compound	symmetry	system	experimental value	theory	remark	calculated electronic band gap [eV]
Al₆NiRh₅	Immm, No. 71	-	-	HISS	-	0.0
CuNiZr₄	I422, No. 97	(1 0 0) face, film thickness 13.1 Å	-	HISS	-	0.0
RbBS₃	P2₁/c, No. 14	-	-	WC	-	2.3
CrTa₁₂	R3̄m, No. 166	(101̄1) face, film thickness 9.2 Å	-	HSE12	-	0.0
CuKO₂	-	(100) surface slab, around 9 Å in thickness	-	DFT-HSE06	-	2.5
CoFeLaB₂	I4̄m2, No. 119	(1 0 0) face, film thickness 7.3 Å	-	DFT-HSE06	-	0.0
Bi₈AuNi₃	R3̄, No. 148	(0001) face, film thickness 11.2 Å	-	DFT-HSE06	-	0.0
Rh4Cu	I4/m	(110) surface, 4.2 Å film	-	DFT-PBEsol	-	0.0
Cu₂PbBaTe₄	Imma, No. 74	-	-	DFT-HSE06	-	0.0
NbTaSc₂Ge₂	-	(001) surface slab, around 15 Å in thickness	-	HISS	-	0.0
AlInTe₃	R3m, No. 160	two-dimensional (2D) nanosheet, 1L	-	r2SCAN+D3(BJ)	-	0.0
Y₅LaP₆	C2/m, No. 12	-	-	DFT-HSE06	-	0.0
Bi₄Ca₄O₈IBrCl₂	Cm, No. 8	-	-	DFT-HSE06	-	4.3
CsNaPH	P3m1	(11-20) surface, 15.2 Å film	-	HISS	-	1.8
AlGa₃N₄	R3m, No. 160	-	AlGa3N4 (alloy, P63mc): band gap 3.95 eV (film, 106 nm, 300 K, spectroscopic ellipsometry)	DFT-r2SCAN	-	2.6
AuPd₂Y₃Mg₃	-	(101̄0) surface slab, thickness ≈ 13 Å, indices referred to the ordered cell	-	DFT (LDA)	-	0.0
W₈Nb	I4/mmm, No. 139	(1 0 0) face, film thickness 4.8 Å	-	DFT-HSE06	-	0.0
Ni₂Ru₃Fe₃Co₈	Fmm2, No. 42	-	-	DFT-HSE06	-	0.0
RhZnYGe₂	I4̄m2, No. 119	(1 0 0) face, film thickness 6.0 Å	-	DFT-HSE06	-	0.0
CaSrBa₂SeS₃	Pm, No. 6	-	-	DFT-HSE06	-	3.0
Pb₂STe	C2/m, No. 12	(0 0 1) face, film thickness 21.5 Å	-	HISS	-	1.1
Zn₈Ta	I4/mmm, No. 139	(1 0 0) face, film thickness 4.1 Å	-	WC	-	0.0
InPt₂Ba	P6₃/mmc, No. 194	(101̄0) face, film thickness 8.0 Å	-	DFT-PBEsol	-	0.0
IrNb₈	I4/mmm, No. 139	(1 0 0) face, film thickness 4.8 Å	-	DFT-r2SCAN	-	0.0
Al₂RhFe	P4/mmm, No. 123	(1 1 0) face, film thickness 4.1 Å	-	DFT-PBEsol	-	0.0
VPd2Zn	P4/mmm	-	-	DFT-PBEsol	-	0.0
Ni₄HfP₂	P4₂/mnm, No. 136	(0 0 1) face, film thickness 8.8 Å	-	DFT-HSE06	-	0.0
TeS	C2, No. 5	-	-	vdW-DF3-opt1	doubtful: it relaxed to a cell whose proportions differ from the given one's by over 8%	0.4
W₂Cr₃Sc	Cm, No. 8	-	-	DFT-r2SCAN	-	0.0
Ni₂Ir₅Fe₂	-	(001) surface slab, approximately 11 Å thick, indexed in the ordered unit cell, with Cu on the outermost Fe sites	-	DFT-HSE06	-	0.0
Ga₂Sc₄O	-	(100) surface slab, approximately 8 Å thick, indexed in the ordered unit cell, with Y on the outermost Sc sites	-	optB88-vdW	-	0.0
MnFe3Co2SnSi	P-4m2	-	-	HSE03	-	0.0